First-principles data

Task: estimate the PET-OMat-S (machine-learned potential) result for Y$_{2}$GeO$_{5}$ [C2/c, monoclinic] (biaxial ε$_{∥}$ = +1.2%, (100) plane).
Answer: volume 14.8 Å³ per atom
Experiment gives unstrained Y2GeO5 (C2/c) a volume of 14.09 Å³/atom (300 K, diffraction).